DFT results

compound & symmetry & method & result & expt. \\
\hline
monoclinic SrAu$_4$Sn & C2/m & r2SCAN meta-GGA & g(E$_F$) 0.39 per eV per atom & - \\
tetragonal CsRb$_2$Ag$_2$Cl$_7$ & I4/mmm & r2SCAN+rVV10 & wavelength of the reflectance dip 450 nm; R at the reflectance dip 1 % & - \\
monoclinic MgPt$_2$Zn$_6$ & C2/m & r2SCAN meta-GGA & minimum platinum–zinc bond distance d$_{min}$ 2.68 Å; NN Zn–Zn separation 2.68 Å; minimum magnesium–platinum bond distance d$_{min}$ 2.73 Å & - \\
KNa2LiFe2Ti2Si8O24 & Cc & HSE06 hybrid DFT & computed minimum direct band gap 2.53 eV & - \\
tetragonal Sc$_4$TiCo$_5$ & P4/mmm & r2SCAN meta-GGA & R(450 nm) 52 %; R(550 nm) 49 %; R(633 nm) 46 %; R(650 nm) 45 % & - \\
tetragonal K$_2$ReCl$_5$F & I4mm & HSE06 hybrid DFT & computed band gap 2.9 eV & - \\
cubic Sr$_3$InO & Pm$\bar{3}$m & r2SCAN+rVV10 & elastic constant C$_{11}$ 73.5 GPa; elastic constant C$_{12}$ 29.7 GPa; elastic constant C$_{44}$ 37.3 GPa & - \\
orthorhombic Sc$_2$Au$_4$Al$_3$ & Cmce & r2SCAN meta-GGA & number of 3d electrons per scandium atom in filled states 1.8; band center ε_3d − E$_F$ of occupied Sc states -2.09 eV; number of 5d electrons per gold atom in filled states 9.6; band center ε_5d − E$_F$ of occupied Au states -5.70 eV; number of 3p electrons per aluminum atom in filled states 2.6; band center ε_3p − E$_F$ of occupied Al states -3.84 eV & - \\
monoclinic Ra$_2$VBr$_6$ & P2$_1$/c & r2SCAN+U+rVV10 & electron effective mass m* 11.00 m_0 & - \\
LaRh2Ga2 & I4/mmm & r2SCAN meta-GGA & hyperbolic spectral bandwidth Δ(ħω) 0.00 eV; average interband dielectric loss factor ε″ over the 800–2500 nm band 27 & - \\
rhombohedral Li$_4$Mn$_3$FeO$_8$ & R$\bar{3}$m & r2SCAN+U & hole effective density of states (Nv) at 300 K 3.1e+19 per cm³; energy separation to the next valence band of the same spin 0.08 eV; splitting between the highest spin-up and highest spin-down valence states 1.74 eV & - \\
cubic Ca$_3$Pd$_4$Ge$_4$ & I$\bar{4}$3m & r2SCAN meta-GGA & ε$_1$ at 633 nm -2.1; optical dielectric constant (imaginary part, 633 nm) 16 & - \\
monoclinic K$_2$Hg(NO$_3$)$_2$ & C2/m & HSE06 hybrid DFT & computed band gap 4.0 eV & - \\
trigonal ordered W$_{0.5}$Mo$_{0.5}$Se$_2$ & P$\bar{3}$m1 & r2SCAN+rVV10 & computed minimum direct band gap 1.34 eV; computed band gap with SOC 0.95 eV & W0.5Mo0.5Se2 (monolayer, P63/mmc): optical gap 1.57 eV (monolayer, 300 K, photoluminescence); W0.5Mo0.5Se2 (alloy, P63/mmc): smallest direct gap 1.6 eV (80 K, reflectance) \\
orthorhombic MgCu$_2$Zn$_{10}$ & Fmmm & r2SCAN meta-GGA & average volume per atom 14 Å³ per atom & - \\
cubic V$_6$GeAs & Pm$\bar{3}$ & r2SCAN meta-GGA & bulk modulus B 204 GPa & - \\
In2O3 & Pnma & r2SCAN shifted to the HSE06 gap & refractive index along the a axis at 589 nm 2.45; refractive index n$_b$ at 589 nm 2.37; refractive index along the c axis at 589 nm 2.40 & In2O3 (Ia-3): refractive index 2.043 (single crystal, at 800 nm); In2O3 (cubic, Tl2O3 type, Ia-3): refractive index 2.08 (at 589.3 nm) \\
monoclinic Cu$_2$Au$_2$Zn & C2/m & r2SCAN meta-GGA & interband contribution to ε$_2$ at 0.5 eV 49; interband contribution to ε$_2$ at 0.75 eV 31; interband contribution to ε$_2$ at 1 eV 12; interband contribution to ε$_2$ at 1.25 eV 5.7; interband contribution to ε$_2$ at 1.5 eV 3.9; interband contribution to ε$_2$ at 2 eV 3.6 & - \\
monoclinic Cu$_2$P$_3$O$_{10}$ & P2$_1$/m & r2SCAN meta-GGA & elastic constant C$_{11}$ 145 GPa; elastic constant C$_{12}$ 75.4 GPa; elastic constant C$_{13}$ 53.6 GPa; elastic constant C$_{22}$ 199 GPa; elastic constant C$_{23}$ 57.7 GPa; elastic constant C$_{33}$ 223 GPa & - \\
hexagonal HfRuC & P$\bar{6}$2m & r2SCAN meta-GGA & Bader partial charge averaged over Hf sites 1.83 e; Bader partial charge averaged over Ru sites -0.38 e; Bader partial charge averaged over C sites -1.46 e & - \\
SrAl2S4 & Cccm & r2SCAN meta-GGA & mean Sr Bader volume 19.6 Å^3; mean Al Bader volume 5.1 Å^3; mean S Bader volume 33.3 Å^3 & - \\
Ca2Cu3ZnSi4 & P-4m2 & r2SCAN meta-GGA & average interband dielectric loss factor ε″ over the 800–2500 nm band 21 & - \\
tetragonal germanium monosulfide & P4/nmm & r2SCAN+rVV10 & n-type DOS effective mass 0.92 m_0; effective density of states in the conduction band at 300 K 2.2e+19 per cm³; energy separation between the two lowest conduction bands 0.14 eV; hole effective mass m$_p$* 0.13 m_0; hole DOS effective mass 0.48 m_0; hole effective density of states (Nv) at 300 K 8.4e+18 per cm³ & GeS (orthorhombic layered, Pnma): hole mass 2.44 m_e (along c, 77 K, ARPES) \\
joegoldsteinite (manganese thiochromite) & - & r2SCAN meta-GGA & electron effective mass m* 0.91 m_0 & - \\